DFT results

We ran rVV10 on ReNCl4 (I4) (at 4 GPa) and found that its mean atomic volume is 20 Å³/atom.

We ran PBEsol on Cd2Zn4S3Te3 (P3m1) and found that its mean atomic volume is 25 Å³/atom.

We ran PET-MAD-S 1.6 (machine-learned potential) on Lu4Se5S (P-1) and found that its mean atomic volume is 26 Å³/atom.

We ran HSE06 on CoNi2Al3 (#164) and found that its mean atomic volume is 12 Å³/atom.

When RbC (#71) is calculated with r2SCAN, the mean atomic volume is 30 Å³/atom.

When BaMgAsF (#129) is calculated with PET-MAD-S 1.6+D3(BJ) (machine-learned potential), the mean atomic volume is 23 Å³/atom.

When BaMn2BiAs (#107) is calculated with SevenNet-0 (machine-learned potential) (remark: not the ground state), the mean atomic volume is 24 Å³/atom.

We ran LDA on hexagonal ZnS and found that its mean atomic volume is 19 Å³/atom. In the lab, it shows a volume of 19.81 Å³/atom (diffraction).

We ran LDA on MgZn2S3 (#156) (at 1 GPa) and found that its mean atomic volume is 20 Å³/atom.

We ran HSE06 on Mg2Zn2TeS3 (#8) and found that its mean atomic volume is 24 Å³/atom.

When BaPdPbSi2 (I4mm) is calculated with SevenNet-l3i5 (machine-learned potential), the mean atomic volume is 24 Å³/atom.

When LaIrAl6 (P4/mmm) is calculated with PET-MAD-S 1.6 (machine-learned potential), the mean atomic volume is 19 Å³/atom.

We ran PET-MAD-S 1.6 (machine-learned potential) on zinc-blende SiGe and found that its mean atomic volume is 21 Å³/atom.

When LaCuAlGa2 (#42) is calculated with MACE-MPA-0 (machine-learned potential), the mean atomic volume is 20 Å³/atom.

We ran AM05 on CaAuZn2Ge (#107) and found that its mean atomic volume is 19 Å³/atom.

When La3YLu2Se3S3 (#8) is calculated with r2SCAN, the mean atomic volume is 24 Å³/atom.